r2SCAN+rVV10 run on SnHfO3 [R-3], (0001) biaxial strain, ε = +3% finished: lattice constant a = 5.526 Å, density = 6.632 g/cm³, mean distance to the nearest neighbour = 2.111 Å, shortest distance from Sn to its first shell of neighbours = 2.189 Å, longest distance from Sn to its first shell of neighbours = 2.189 Å, strain normal to the (0001) plane = -3.344 %
DFT (PBE) run on ordered CrHf0.5Zr0.5N2 [Cmmm], (001) biaxial strain, ε = -1.5% finished: lattice constant a = 6.174 Å, lattice constant b = 8.644 Å, lattice constant c = 3.157 Å, density = 8.470 g/cm³, mean distance to the nearest neighbour = 2.158 Å, shortest distance from Zr to its first shell of neighbours = 2.175 Å
DFT (PBE) run on Sc7Hf4Co4 [Fm-3m] finished: lattice constant a = 13.16 Å
DFT (PBE) run on beta-B2HfO5 finished: lattice constant a = 4.414 Å, lattice constant b = 6.945 Å, lattice constant c = 9.033 Å, density = 6.720 g/cm³, mean distance to the nearest neighbour = 1.539 Å, β of the conventional cell = 90.54 °; vs experiment: a = 4.384, b = 6.905, c = 8.973 Å (X-ray diffraction, on the paper's own axes)
DFT (PBEsol) run on CuGaSTe [C2] finished: lattice constant a = 7.990 Å, lattice constant b = 11.26 Å, lattice constant c = 5.630 Å, density = 5.414 g/cm³, mean distance to the nearest neighbour = 2.379 Å
DFT (PBEsol) run on InScO3 [R3c], at a pressure of 20 GPa finished: lattice constant a = 5.294 Å, lattice constant c = 13.68 Å, density = 6.232 g/cm³, mean distance to the nearest neighbour = 2.012 Å, shortest distance from Sc to its first shell of neighbours = 1.999 Å, longest distance from Sc to its first shell of neighbours = 2.122 Å
DFT (PBEsol) run on ordered Si0.5Ge0.5 [R3m] finished: lattice constant a = 7.836 Å, lattice constant c = 9.603 Å, density = 3.930 g/cm³, mean distance to the nearest neighbour = 2.382 Å, shortest distance from Si to its first shell of neighbours = 2.366 Å, longest distance from Si to its first shell of neighbours = 2.399 Å
DFT (PBE) run on TiV2WN4 [Pmm2], +1.6% biaxial strain in the (001) plane finished: lattice constant a = 2.863 Å, lattice constant b = 5.544 Å, lattice constant c = 4.827 Å, density = 8.445 g/cm³, mean distance to the nearest neighbour = 2.117 Å, shortest distance from W to its first shell of neighbours = 2.096 Å
DFT (PBEsol) run on ordered Sn0.4375Si0.5625 [R3m] finished: lattice constant a = 4.180 Å, lattice constant c = 82.34 Å, density = 4.333 g/cm³, mean distance to the nearest neighbour = 2.489 Å, shortest distance from Sn to its first shell of neighbours = 2.572 Å, longest distance from Sn to its first shell of neighbours = 2.823 Å
DFT (PBEsol) run on rock-salt SnP [Fm-3m] finished: lattice constant a = 5.515 Å, density = 5.928 g/cm³, mean distance to the nearest neighbour = 2.757 Å; vs experiment: a = 5.536 Å (NaCl type, high-pressure phase quenched to ambient, powder X-ray diffraction), density = 5.86 g/cm³ (NaCl type, high-pressure phase quenched to ambient, powder X-ray diffraction)
DFT (PBEsol) run on TiOBr, 2D sheet finished: lattice constant a = 3.336 Å, lattice constant b = 3.999 Å, mean distance to the nearest neighbour = 2.187 Å, height between the outermost atoms = 5.131 Å
DFT (PBE) run on AuSn8Sb [C222], (001) biaxial strain, ε = -1.5% finished: lattice constant a = 6.568 Å, lattice constant b = 12.32 Å, lattice constant c = 6.910 Å, density = 7.533 g/cm³, mean distance to the nearest neighbour = 2.941 Å, shortest distance from Au to its first shell of neighbours = 2.906 Å
DFT (PBE) run on SmV2Ga2Al8 [Cmcm] finished: lattice constant a = 9.083 Å, lattice constant b = 10.60 Å, lattice constant c = 9.341 Å
r2SCAN+D3(BJ) run on TiPt3Se8 [C2/m], (100) biaxial strain, ε = -1.2% finished: lattice constant a = 23.52 Å, lattice constant b = 3.643 Å, lattice constant c = 6.266 Å, density = 8.097 g/cm³, mean distance to the nearest neighbour = 2.514 Å, shortest distance from Ti to its first shell of neighbours = 2.567 Å
DFT (PBE) run on Zr2NiP [P2_1/m], (001) biaxial strain, ε = +2.4% finished: lattice constant a = 5.389 Å, lattice constant b = 3.735 Å, lattice constant c = 7.367 Å, density = 6.545 g/cm³, mean distance to the nearest neighbour = 2.525 Å, shortest distance from Zr to its first shell of neighbours = 2.677 Å; vs experiment: Zr2NiP (P21/m): a = 5.264, b = 3.676, c = 7.293 Å (experimental cell quoted from ICSD 84826, on the paper's own axes)
r2SCAN meta-GGA run on Ta3WMo2 [Amm2], -0.75% strain applied along the [010] axis finished: lattice constant a = 3.209 Å, lattice constant b = 4.604 Å, lattice constant c = 13.55 Å, density = 15.23 g/cm³, mean distance to the nearest neighbour = 2.733 Å, shortest distance from W to its first shell of neighbours = 2.703 Å
DFT (PBEsol) run on ordered Ga0.5Al1.5O3 [R3], -2% strain applied along the [11-20] axis finished: lattice constant a = 4.834 Å, lattice constant c = 13.17 Å, density = 4.674 g/cm³, mean distance to the nearest neighbour = 1.859 Å, shortest distance from Ga to its first shell of neighbours = 1.892 Å, longest distance from Ga to its first shell of neighbours = 2.119 Å
PBE+U run on Gd2NiIn8 [P4/mmm] finished: lattice constant a = 4.650 Å, lattice constant c = 12.18 Å
DFT (PBEsol) run on Cu2AuIn2 [P3m1] finished: lattice constant a = 4.374 Å, lattice constant c = 5.281 Å, density = 10.51 g/cm³, mean distance to the nearest neighbour = 2.588 Å, shortest distance from In to its first shell of neighbours = 2.534 Å, longest distance from In to its first shell of neighbours = 2.965 Å
PBE+U run on MgNi2O4 [I41/amd] finished: lattice constant a = 5.667 Å, lattice constant c = 8.944 Å
r2SCAN meta-GGA run on Pt3PdGeSi3 [Pm], (100) biaxial strain, ε = +3% finished: lattice constant a = 5.506 Å, lattice constant b = 3.708 Å, lattice constant c = 6.225 Å, density = 11.09 g/cm³, mean distance to the nearest neighbour = 2.439 Å, shortest distance from Si to its first shell of neighbours = 2.399 Å
DFT (PBEsol) run on CoNi3GeSi3 [Pm], (001) biaxial strain, ε = +2% finished: lattice constant a = 5.301 Å, lattice constant b = 3.324 Å, lattice constant c = 5.577 Å, density = 6.622 g/cm³, mean distance to the nearest neighbour = 2.287 Å, shortest distance from Ge to its first shell of neighbours = 2.331 Å
DFT (PBEsol) run on ordered CdS0.5Se0.5 [P3m1] finished: lattice constant a = 4.215 Å, lattice constant c = 6.884 Å, density = 5.265 g/cm³, mean distance to the nearest neighbour = 2.555 Å
DFT (PBEsol) run on CoAgAl2 [P4/mmm] finished: lattice constant a = 2.854 Å, lattice constant c = 6.686 Å, density = 6.733 g/cm³, mean distance to the nearest neighbour = 2.540 Å